According to DFT (PBEsol), RuIrGeSi (P4mm) has a density of states within about 0.2 eV of the Fermi level of 0.469 states/eV per atom, a mean Fermi velocity of 5.010 10⁵ m/s, a shear modulus (Hill average) of 61.87 GPa, a Young's modulus (Hill average) of 171.0 GPa, an elastic constant C11 of 412.2 GPa and an elastic constant C12 of 129.6 GPa.
According to RPBE, W2C (P-3m1) (on the lattice of Ta2C) has a density of states within about 0.2 eV of the Fermi level of 0.551 states/eV per atom and a mean Fermi velocity of 6.176 10⁵ m/s.
At the r2SCAN meta-GGA level, an isolated sheet of ferrous telluride (FeTe) (on the lattice of FeSe) (remark: doubtful) shows a density of states within about 0.2 eV of the Fermi level of 0.644 states/eV per atom and a spin polarisation near the Fermi level of 12.27 %.
At the SCAN level, Nd1 O5 Pb1 V2 (P4/mmm) shows a density of states within about 0.2 eV of the Fermi level of 0.833 states/eV per atom, a spin polarisation near the Fermi level of 86.83 % and a largest spin moment on one atom of 2.825 μB.
At the DFT-LDA level, Cu3 Ni1 (Pmmm) (remark: doubtful) shows a density of states within about 0.2 eV of the Fermi level of 0.496 states/eV per atom.
According to DFT (PBEsol), Ga2 Mn1 Pt4 Re1 (R-3m) (remark: doubtful) has a density of states within about 0.2 eV of the Fermi level of 0.831 states/eV per atom.
At the DFT (PBE) level, bismuth arsenide (BiAs) (F-43m) shows a density of states within about 0.2 eV of the Fermi level of 0.469 states/eV per atom and an energy relative to the R3m structure of 262.9 meV/atom.
At the r2SCAN meta-GGA level, Re1 S2 Se2 W1 (P-6m2) shows a density of states within about 0.2 eV of the Fermi level of 0.377 states/eV per atom.
According to WC, Mo1 N2 Ti1 (Pmm2) (remark: doubtful) has a density of states within about 0.2 eV of the Fermi level of 0.083 states/eV per atom.
At the DFT (PBE) level, Mo1 N2 Si1 (R-3m) shows a density of states within about 0.2 eV of the Fermi level of 0.319 states/eV per atom and a mean Fermi velocity of 5.665 10⁵ m/s.
At the DFT-LDA level, Al2 Ni5 Pt1 (R-3m) (remark: doubtful) shows a density of states within about 0.2 eV of the Fermi level of 0.765 states/eV per atom.
At the vdW-DF level, PdNi3Si4 (Pm) (+1.5% biaxial strain in the (100) plane) shows a density of states within about 0.2 eV of the Fermi level of 0.303 states/eV per atom.
At the DFT-LDA level, GaP (P-6m2) shows a density of states within about 0.2 eV of the Fermi level of 0.391 states/eV per atom, a mean Fermi velocity of 10.85 10⁵ m/s and an energy relative to the wurtzite structure of 512.7 meV/atom.
According to vdW-DF-C09, cobalt monoselenide (CoSe) (P6₃/mmc) (at 2 GPa) has a density of states within about 0.2 eV of the Fermi level of 1.023 states/eV per atom and a mean Fermi velocity of 3.045 10⁵ m/s.
According to DFT (PBE), Ag1 Li1 Ni1 Te2 (C2/m) has a density of states within about 0.2 eV of the Fermi level of 0.575 states/eV per atom.
At the DFT (PBEsol) level, Cu2 Sc1 (I4/mmm) shows a density of states within about 0.2 eV of the Fermi level of 0.378 states/eV per atom and a mean Fermi velocity of 5.069 10⁵ m/s.
As measured, Co1 Ni3 (alloy, Fm-3m) has an ordered moment of 1.9 μB (for Co, neutron diffuse scattering). At the r2SCAN meta-GGA level, Co1 Ni3 (P6₃/mmc) shows a density of states within about 0.2 eV of the Fermi level of 1.266 states/eV per atom, a spin polarisation near the Fermi level of -80.03 %, a largest spin moment on one atom of 2.031 μB and an energy relative to the R-3m structure of 19.97 meV/atom.
At the SCAN level, Cd1 In2 O6 Sn1 (P-6m2) shows a density of states within about 0.2 eV of the Fermi level of 0.089 states/eV per atom.
According to revPBE+D3(BJ), Au1 Cu1 Sn2 (P-3m1) (+1.5% biaxial strain in the (10-10) plane) has a density of states within about 0.2 eV of the Fermi level of 0.325 states/eV per atom, a mean Fermi velocity of 11.18 10⁵ m/s, an energy relative to the unstrained cell of 3.081 meV/atom and a mean in-plane stress, positive in tension of 1.651 GPa.
At the vdW-DF-cx level, Fe2Co3Ni3 (P4mm) (-2.25% uniaxial strain along [110]) shows a density of states within about 0.2 eV of the Fermi level of 0.849 states/eV per atom, a spin polarisation near the Fermi level of -49.00 % and a largest spin moment on one atom of 2.679 μB.
At the LAK level, PdPtSn8 (C222) (+3% uniaxial strain along [100]) (remark: doubtful) shows a density of states within about 0.2 eV of the Fermi level of 0.327 states/eV per atom and an energy relative to the unstrained cell of 6.708 meV/atom.
At the r2SCAN meta-GGA level, elemental ruthenium (Ru) (Im-3m) shows a density of states within about 0.2 eV of the Fermi level of 1.806 states/eV per atom and a mean Fermi velocity of 3.943 10⁵ m/s.
At the DFT-LDA level, Sc2ZrAs2S2 (Pmmm) (+3% biaxial strain in the (010) plane, other dimensions held) shows a density of states within about 0.2 eV of the Fermi level of 0.414 states/eV per atom, an energy relative to the unstrained cell of 29.05 meV/atom and a mean in-plane stress, positive in tension of 6.963 GPa.
According to DFT-LDA, Al2 Ba1 O6 Sn1 (P4/mmm) has a density of states within about 0.2 eV of the Fermi level of 0.313 states/eV per atom.
At the TPSS level, Be1 Hg2 (Amm2) shows a density of states within about 0.2 eV of the Fermi level of 0.293 states/eV per atom.
According to DFT (PBEsol), an isolated sheet of indium monoantimonide (InSb) (remark: doubtful) has a density of states within about 0.2 eV of the Fermi level of 0.485 states/eV per atom.
According to DFT (PBE), β′-AuZn has a density of states within about 0.2 eV of the Fermi level of 0.224 states/eV per atom.
At the DFT (PBEsol) level, Hf1 N4 Nb1 Zr2 (Cmmm) (+0.75% biaxial strain in the (001) plane) shows a density of states within about 0.2 eV of the Fermi level of 0.364 states/eV per atom, an energy relative to the unstrained cell of 2.022 meV/atom and a mean in-plane stress, positive in tension of 4.045 GPa.
At the r2SCAN+D3(BJ) level, dimercury diiodide (HgI) (Fm-3m) shows a density of states within about 0.2 eV of the Fermi level of 0.586 states/eV per atom, a mean Fermi velocity of 6.814 10⁵ m/s and an energy relative to the I4/mmm structure of 206.1 meV/atom.
According to PW91, Ni₃Pb₂Se₂ shandite (+1.5% biaxial strain in the (10-10) plane) has a density of states within about 0.2 eV of the Fermi level of 0.524 states/eV per atom, an energy relative to the unstrained cell of 1.656 meV/atom and a mean in-plane stress, positive in tension of 1.016 GPa.
According to DFT (PBE), Ba2 O6 Pb1 Ru1 (P4/mmm) (remark: doubtful) has a density of states within about 0.2 eV of the Fermi level of 0.193 states/eV per atom and a spin polarisation near the Fermi level of -35.50 %.
According to DFT (PBE), Cd3 Se2 Sn1 Te2 (C2/m) has a density of states within about 0.2 eV of the Fermi level of 0.124 states/eV per atom.